First-principles data

Task: estimate the PBEsol result for BiTeI (space group P3m1) (structure relaxed with r2SCAN+rVV10) (remark: on the structure from r²SCAN+rVV10).
Answer: ε$_∞$ 11.9
In experiments on it, the electronic permittivity is 19 (in the basal plane).

Q: What does PBE0 give for Ca3WO6 (space group P21/c)?
A: The V/N is 12.8 Å3/atom.
Experimentally, it has a volume of 12.91 Å³/atom (diffraction).

Q: What does r2SCAN give for layered perovskite TiSr$_2$O$_4$ (remark: of the electrons alone, at long wavelengths)?
A: The optical anisotropy Δn is 0.0515.

Q: What does r2SCAN+D4 give for K2CuNbS4 (space group Fddd)?
A: The V/N is 25.9 Å3/atom.
As measured, it has a volume of 26.50 Å³/atom (diffraction).

Task: estimate the r2SCAN+D4 result for L12 AuCu$_3$ (space group Pm$\bar{3}$m).
Answer: elastic stiffness c33 210 GPa, elastic stiffness c44 78.7 GPa and elastic stiffness c66 78.7 GPa
In experiments on AuCu3 (Pm-3m), the C44 is 66.3 GPa (fcc, single crystal, ordered).

Q: What does DD-RSH-CAM with spin-orbit coupling give for pyrochlore AgSbO$_3$ (based on the r2SCAN crystal structure)?
A: The calculated smallest direct gap is 3.42 eV.
When AgSbO3 (Fd-3m) is measured, the optical gap is 2.3 eV (at room temperature, by spectroscopic ellipsometry, on a polished pressed pellet).

Q: What does revPBE+D3 give for PtCu3 (space group Pm-3m)?
A: The V/N is 12.1 Å3/atom.

Q: What does PBE give for Re$_2$C (space group P6$_3$/mmc)?
A: The elastic stiffness c33 is 936 GPa, the elastic stiffness c44 is 251 GPa and the elastic stiffness c66 is 252 GPa.

Task: estimate the rev-vdW-DF2 result for AlNb$_2$C MAX phase.
Answer: formation enthalpy -0.57 eV per atom

Q: What does HSE06 give for β-SrCN2 (space group R-3m)?
A: The calculated VBM–CBM gap is 4.34 eV.

Task: estimate the r2SCAN+U result for fayalite (Fe$_2$SiO$_4$).
Answer: lattice parameter a 10.502 angstrom, b-axis lattice constant 6.102 angstrom and c lattice constant 4.832 angstrom
Experiment gives Fe2SiO4 (Pnma) a = 10.488, b = 6.094, c = 4.822 Å (diffraction, on the paper's own axes).

Task: estimate the optB88-vdW result for half-Heusler NiTiSb.
Answer: lattice parameter a 5.946 angstrom
Experimentally, it has a = 5.872 Å (diffraction).